Calculated properties

Calculations on a neutral vacancy on the O sublattice (V_O) in corundum-type indium sesquioxide (No. 167) (30-atom cell, O-rich) with vdW-DF (remark: doubtful: it includes the strain energy of another functional's geometry) yield a ΔEf of 3.6 eV.

With PBE, we obtain for the (10-10) face of MoVN2 (No. 164) (7.2 Å film) a WF of 4.4 eV.

With PBEsol, we obtain for the (10-10) surface of dhcp Pd (P63/mmc) (9.5 Å film) (remark: doubtful) an electronic DOS in a window of about ±0.2 eV centered on the Fermi energy of 2.135 states/eV per atom.

Calculations on a neutral vacancy on the S sublattice (V_S) (site 1 of 3) in ordered GaSe0.625S0.375 (No. 156) (48-atom cell, from the pure elements) with LDA (remark: doubtful: it includes the strain energy of another functional's geometry) yield a ΔEf of 3.5 eV.

Calculations on β-CuBr (P63mc) with PBE yield a unit-cell parameter a of 4.039 Å, a cell length c of 6.645 Å, a density of 5.074 g cm⁻³, an average nearest-neighbor distance ⟨dNN⟩ of 2.476 Å and an average nearest-neighbor distance around Br (CN = 4) of 2.480 Å. Experimentally, it has a = 4.06 Å (hP4). Experimentally, CuBr (F-43m) has a density of 5.05 g/cm³.

With PBE, we obtain for Pb substituting for Cr in CuCrS2 (R3m) (1 in 7) a M_tot per cell of 17 μB and a largest local spin magnetic moment μ_spin of 3.005 μB.

With PBEsol, we obtain for the (1 1 0) face of body-centered cubic gold (9.2 Å film) a WF of 5.3 eV. When Au (fcc, Fm-3m) is measured, the work function is 5.37 eV ((110) face).

Calculations on neutral antisite As on the In sublattice (As_In) (next to 1 As and 5 Br) in a sheet of In2Bi2As3Br3 (20-atom cell) with HSE06@PBE (remark: doubtful) yield an IP of 5.7 eV.

Calculations on Co2AlO4 (Fd-3m) with HSE03 yield a largest local spin magnetic moment μ_spin of 2.922 μB.

Calculations on the (0 1 0) face of GaIn2Sb3 (No. 44) (13.5 Å film) with PBEsol yield a conduction band minimum below the vacuum level of 4.2 eV.

With rev-vdW-DF2, we obtain for a sheet of Ge2SeTe (P21/m) (2 layers) (remark: doubtful: the cells may differ in a second way, such as a distortion that only some of them made, so their differences needn't come from the stated change) a distance between the outermost atomic planes of 20.50 Å and a mean spacing of neighbouring layers of 11.77 Å.

Calculations on a sheet of 2H-tungsten disulphide (No. 194) (2 layers) with LDA yield a conduction band minimum below the vacuum level of 4.2 eV. As measured, WS2 (R3m) has an electron affinity of 3.62 eV (film, 1 layer, inverse photoemission with UPS).

Calculations on a sheet of 3R-gallium(II) selenide (3 layers) with PBE+D3(BJ) yield a conduction band minimum below the vacuum level of 4.1 eV. In experiments on GaSe (phase not stated), the electron affinity is 3.35 eV.

Calculations on the (11-20) face of ZnBeO2 (No. 156) (5.9 Å film) with HSE06 yield a calculated minimum direct band gap of 4.231 eV.

Calculations on the (11-20) surface of Bi3Se2S (P-3m1) (9.0 Å film) with PBE yield a WF of 3.6 eV.

Calculations on normal spinel magnesium orthostannate with PBE yield a G_Hill of 64.56 GPa, a Young's modulus (Voigt–Reuss–Hill average) of 167.1 GPa, a C11 of 183.8 GPa, a C12 of 110.6 GPa, a C44 of 94.44 GPa and a Poisson's ratio (Hill) of 0.294.